Computed values

At the r²SCAN+D4 level, LuOBr (space group R-3m) shows a formation energy of -3.19 eV per atom. According to GGA-PBE, orthorhombic antimony(III) oxyfluoride (SbOF) (space group #20) has a volume of 18.1 Å³ per atom. Measurements on SbOF (Pnma) find a volume of 16.62 Å³/atom (diffraction). According to HSE, trigonal NaCu(CN)2 (space group #156) has a theoretical least direct gap of 3.79 eV. According to GGA-PBE, monoclinic Zr4GeAsTe4 (space group #10) has a volume of 26.9 Å³ per atom. According to r²SCAN, KAgTe2 (space group P4/nmm) has a net magnetic moment of 0.00 μB per atom. At the r²SCAN level, tetragonal Ba2La2Ag3O8 (space group #139) (remark: the crystal is unstable) shows an energy to give off O2 of 1.23 eV per molecule. At the r²SCAN+rVV10 level, cubic rubidium calcium bromide (RbCaBr3) (space group #221) shows a net magnetic moment of 0.00 μB per atom. According to r²SCAN+rVV10, trigonal neodymium oxide (Nd2O3) (space group #164) (remark: 4f levels left out) has a theoretical least direct gap of 4.57 eV. In experiments on Nd2O3 (C-form, Ia-3), the optical gap is 4.0 eV (film, 298 K, UV absorption edge). At the r²SCAN0 level, Ba2SrCl6 (space group Immm) shows a formation energy of -2.98 eV per atom. According to r²SCAN+U+rVV10, trigonal Zn3MnO4 (space group #156) has a gain of a spin spiral over the lowest collinear order of 12.4 meV per magnetic atom, a twist of the spin spiral of 759 ° per nm, a period of the spin spiral of 5 Å and an angle from collinear of the spiral's nearest spins that turn of 60 °. At the r²SCAN+U level, Ba2CuMoO6 (space group I4/mmm) shows a formation energy of -2.36 eV per atom. According to PBEsol+DMFT at 600 K, serpentine Co3Si2O5(OH)4 (space group #157) (double counting: following, kelvin: 600) has a magnetic ions' share of the states at the poorer edge of the gap by DMFT, taken as 0 if there is no gap or a wide band sets it of 0.0 % and a mean lasting moment of the Co atoms by DMFT of 2.9 μB. At the r²SCAN+rVV10 level, orthorhombic aluminum oxyiodide (AlOI) (space group #29) shows a volume of 22.6 Å³ per atom. According to r²SCAN, tetragonal Pd2Cu5Sn (space group #123) has a density of 9.94 g/cm³, an energy above competing phases of 93 meV/atom, a cohesive energy of 3.97 eV/atom and a states at Fermi level of 0.35 per eV per atom. According to r²SCAN, tetragonal Na5VO4(SO4) (space group #111) has a density of 2.37 g/cm³ and a cohesive energy of 4.51 eV/atom. According to HSE, Mg(BF4)I (space group P42/ncm) has a theoretical least direct gap of 5.25 eV. At the r²SCAN level, MnP-type IrSi (space group Pnma) shows a bulk modulus of 227 GPa. According to r²SCAN, Cs2RbYF6 (space group Fm-3m) has a bulk modulus of 32 GPa. According to r²SCAN, monoclinic SrLaMgReO6 (space group #4) has a theoretical band gap of 0.00 eV. According to r²SCAN+rVV10, monoclinic ordered CsBa0.5Sr0.5I3 (space group #14) has a volume of 50.3 Å³ per atom. At the r²SCAN+rVV10 level, triclinic Au2TcCl6 (space group #2) shows a largest atomic moment of 1.91 μB, a magnetisation of 0.00 T and a lead of parallel spins over the best other order of -18 meV per magnetic atom. According to GGA-PBE, monoclinic EuGd3C2Cl3 (space group #11) has a largest atomic moment of 6.91 μB, a magnetisation of 1.56 T, a size of the spin polarisation at Fermi level of 100 % and a lead of parallel spins over the best other order of 1 meV per magnetic atom. At the r²SCAN level, VW2P (space group I-42m) shows a formation energy of -0.38 eV per atom. At the an optimally tuned hybrid (PBE-based, with a spin-orbit correction) level, monoclinic Li4ZrS4 (space group #12) shows a theoretical excess of the least direct gap over the band gap, by the optimally tuned hybrid of 0.00 eV. At the r²SCAN level, tetragonal Cs3SbTe4 (space group #114) shows a formation energy of -0.86 eV per atom. According to PBE+U, monoclinic ferric oxide (Fe2O3) (space group #12) has a volume of 11.4 Å³ per atom. In experiments on Fe2O3 (R-3c), the volume is 10.04 Å³/atom (diffraction). At the GGA-PBE level, hexagonal LiLaSbH (space group #187) shows a theoretical least direct gap of 1.05 eV. According to r²SCAN+U, monoclinic NaNi3O5 (space group #11) has a largest atomic moment of 1.10 μB, a magnetisation of 0.41 T and a size of the spin polarisation at Fermi level of 100 %. At the r²SCAN level, Rb3AcF6 (space group P21/c) shows a net magnetic moment of 0.00 μB per atom. At the r²SCAN+U level, Ca3MnSbF5 (space group P4/nmm) shows a density of 4.02 g/cm³ and an energy above competing phases of 1 meV/atom. According to HSE, monoclinic KAu2BiP2 (space group #15) has a theoretical band gap of 0.56 eV. According to r²SCAN, tetragonal GeReF8 (space group #123) has a density of 5.59 g/cm³, an energy above competing phases of 68 meV/atom and a cohesive energy of 4.15 eV/atom.